Ga3Al2N2P3 (space group No. 119)
functional: MACE-MPA-0 (machine-learned potential)
average volume per atom: 16 Å3/atom

La5NiTe2 (space group No. 55)
functional: PBEsol
average volume per atom: 29 Å3/atom

BaRhCuSn2 (space group F222)
functional: r2SCAN
average volume per atom: 24 Å3/atom

Ag2CdSnTe2SSe (space group No. 1)
functional: PBEsol
average volume per atom: 29 Å3/atom

ordered Mg0.5Cd0.5S0.75Te0.25 (space group No. 160)
functional: PBEsol
average volume per atom: 26 Å3/atom

AuTe2Cl (space group No. 8)
functional: PBEsol
average volume per atom: 28 Å3/atom
measured: AuTe2Cl (Cmcm): volume 26.16 Å³/atom (diffraction)

Ru4Ir5 (space group I4/mmm)
functional: PET-OMAD-S (machine-learned potential)
average volume per atom: 14 Å3/atom

Sr4CuPd3 (space group No. 6)
functional: PET-MAD-S 1.6 (machine-learned potential)
average volume per atom: 33 Å3/atom

TiNb5Ge2 (space group No. 38)
functional: PET-MAD-S 1.6 (machine-learned potential)
average volume per atom: 17 Å3/atom

Pb5GeSe6 (space group P-62m)
functional: r2SCAN
average volume per atom: 28 Å3/atom

ScFe2GeC (space group Cmcm)
functional: SevenNet-l3i5 (machine-learned potential)
average volume per atom: 13 Å3/atom

Cr2Ga2Se5S (space group Cm)
functional: vdW-DF2
average volume per atom: 25 Å3/atom

ordered K0.5Na0.5TaO3 (space group No. 123)
functional: SevenNet-0 (machine-learned potential)
average volume per atom: 13 Å3/atom

Pb (elemental lead) (space group No. 141)
functional: PBEsol+SOC
average volume per atom: 31 Å3/atom
measured: Pb (Fm-3m): volume 30.33 Å³/atom (diffraction)

BaNCOI (space group Pnma)
functional: MACE-MPA-0 (machine-learned potential)
average volume per atom: 26 Å3/atom
measured: volume 23.53 Å³/atom (298 K, diffraction)

TiNbAl3Pt3 (space group No. 25)
functional: PET-OMAD-S (machine-learned potential)
average volume per atom: 15 Å3/atom

PdPtPTe3 (space group No. 12)
functional: PBEsol
average volume per atom: 22 Å3/atom

ordered Sr0.5Ca0.5S2 (space group No. 125)
functional: vdW-DF-cx
average volume per atom: 22 Å3/atom

BaSnO3 (barium metastannate) (space group No. 148)
functional: rigid-ion Morse (force field)
average volume per atom: 16 Å3/atom
measured: BaSnO3 (Pm-3m): volume 13.87 Å³/atom (diffraction)

Sc4ZrN5 (space group No. 71)
functional: r2SCAN
average volume per atom: 11 Å3/atom

Li3AgGa2Al3 (space group No. 189)
functional: r2SCAN
average volume per atom: 16 Å3/atom

Na2LiTeF (space group No. 123)
functional: r2SCAN
average volume per atom: 19 Å3/atom

Nb2VC2 (space group No. 12)
functional: PET-MAD-S 1.6 (machine-learned potential)
average volume per atom: 12 Å3/atom

Pd8Au3 (space group No. 12)
functional: r2SCAN
average volume per atom: 16 Å3/atom